Calculated properties

Ga3PAs2 (space group P3m1), +1.5% biaxial strain in the (0001) plane | GFN1-xTB (tight binding) (remark: without LO-TO splitting) | top optical phonon: 311 cm⁻¹
TiRuO4 (space group P-421m, no. 113), -0.5% uniaxial strain along [001] | DFT-PBE (remark: without LO-TO splitting) | top optical phonon: 701 cm⁻¹
TaSi5Ge6 (space group Pmm2, no. 25) | PET-OMAD-S (machine-learned potential) (remark: without LO-TO splitting) | top optical phonon: 390 cm⁻¹
ordered W0.5Mo0.5Se2 (space group P-6m2, no. 187) | PET-MAD-S 1.6+D3(BJ) (machine-learned potential) (remark: without LO-TO splitting) | top optical phonon: 355 cm⁻¹
tetragonal AgGaS2, started as Cc | DFT-PBE (remark: without LO-TO splitting) | top optical phonon: 333 cm⁻¹ [lab value: highest zone-centre phonon = 368.3 cm⁻¹ (E(TO) mode)]
anti-CdCl2-type Cs2O | DFT-r2SCAN (remark: without LO-TO splitting) | top optical phonon: 282 cm⁻¹
Hf2TiP2O (space group I4/mmm, no. 139) | SevenNet-0 (machine-learned potential) (remark: without LO-TO splitting) | top optical phonon: 537 cm⁻¹
ordered Sn0.125Si0.375Ge0.5 (space group P-43m, no. 215), -2% biaxial strain in the (001) plane | MACE-MPA-0 (machine-learned potential) (remark: without LO-TO splitting) | top optical phonon: 316 cm⁻¹